Simulation summary

ThCr2Si2-type Ru2BaAs2 by GGA-PBEsol => density ρ 7.846 g/cm³, mean distance to the closest neighbouring atom 2.615 Å, a-axis length 4.145 Å, c-axis length 12.05 Å, ⟨dNN⟩ (Ru site, 4-fold coordination) 2.411 Å; vs experiment: a = 4.152, c = 12.25 Å (ThCr2Si2-type tetragonal, 300 K, powder XRD)
V4Fe5Ge in P4/mmm by GGA-PBEsol => density ρ 8.076 g/cm³, mean distance to the closest neighbouring atom 2.455 Å, a-axis length 2.855 Å, c-axis length 14.02 Å, ⟨dNN⟩ (Ge site, 14-fold coordination) 2.616 Å
thortveitite-type Mn2P2O7 in #12 by r2SCAN meta-GGA => density ρ 3.750 g/cm³, mean distance to the closest neighbouring atom 1.636 Å, a-axis length 6.621 Å, lattice parameter b 8.568 Å, c-axis length 4.541 Å, interaxial angle β in the conventional cell 102.7 deg; vs experiment: density = 3.71 g/cm³ (monoclinic, 298 K), a = 6.62, b = 8.578, c = 4.538 Å (powder, 296 K, X-ray diffraction, on the paper's own axes)
Cu3AgPd2 in #139, I4/mmm-type order, 67% pairs of dissimilar atoms by r2SCAN meta-GGA => density ρ 10.45 g/cm³, mean distance to the closest neighbouring atom 2.594 Å, a-axis length 4.258 Å, c-axis length 17.93 Å
Pb3CoMn2 in #65 by GGA-PBEsol => density ρ 11.29 g/cm³, mean distance to the closest neighbouring atom 2.726 Å, a-axis length 5.413 Å, c-axis length 4.575 Å, ⟨dNN⟩ (Pb site, 6-fold coordination) 2.750 Å
Pd8YLa3Cd4 in #166 by GGA-PBEsol => density ρ 9.022 g/cm³, mean distance to the closest neighbouring atom 2.789 Å, a-axis length 9.229 Å, c-axis length 13.52 Å, ⟨dNN⟩ (Y site, 8-fold coordination) 3.006 Å
TlGeTe3 in #11, at 1.5 gigapascals by r2SCAN meta-GGA (remark: doubtful: the cells may differ in a second way, such as a distortion that only some of them made, so their differences needn't come from the stated change) => density ρ 7.348 g/cm³, mean distance to the closest neighbouring atom 2.992 Å, minimum first-shell distance around Te 2.852 Å, longest Te–X distance (X = first-shell neighbor) 3.624 Å, volumetric change -6.248 %
C6H8P2O4S in P21/m by HSE06+D3 => density ρ 1.438 g/cm³, mean distance to the closest neighbouring atom 1.226 Å, c-axis length 11.97 Å, interaxial angle β in the conventional cell 98.19 deg, d_avg (P site to first-shell neighbours) 1.493 Å